Simulation summary

DFT-r2SCAN predicts that Hf2TaNb5S12 in P1 has a highest Γ-point phonon frequency of the simulation cell of 424.2 cm^-1. DFT-PBEsol predicts that CaLaAl2Si2 in P-3m1, no. 164 has a bulk modulus B0 of 68 GPa. r2SCAN+D3(BJ)-ATM predicts that ordered AlP0.5Sb0.5 in Pmc2_1, no. 26 (+2.4% uniaxial strain along [001], other dimensions held) (remark: doubtful) has an average electronic part of the relative permittivity of 9.050 and a long-wavelength refractive index n∞ averaged over polarisation directions of 3.008. DFT-HSE06 gives Zr2Te3SeCl4 in Cm (+4.5% shear strain between [100] and [010]) a calculated minimum direct energy gap of 1.780 eV, a ΔE vs. the undeformed cell of 4.651 meV atom⁻¹ and a shearing stress of 1.014 GPa. PET-OMAD-S (machine-learned potential) predicts that CdAs2 in Pna2_1, no. 33 (remark: without LO-TO splitting) has a top zone-centre optical mode of 255 cm^-1. optB88-vdW gives anatase-type TaNO a cell volume per atom of 13.3 A^3/atom. As measured, TaNO (P21/c) has a volume of 10.66 Å³/atom (diffraction). DFT-PBEsol predicts that RbFeO6Cl in P312, no. 149 has a formation energy of -0.58 eV per atom. DFT-HSE06 gives In5GaP4Sb2 in C222, no. 21 (+0.5% uniaxial strain along [010]) a calculated Eg of 0.65 eV.